Computed values

According to r2SCAN+D3(BJ), 6H-ZnS (started as P63mc (form 2)) has an atomic volume of 19.3 Å³ per atom. Experiment gives ZnS (8-layer polytype, P63mc) a volume of 19.71 Å³/atom (diffraction).

According to r2SCAN, Li6CdCl8 (Fm-3m) has an atomic volume of 18.6 Å³ per atom.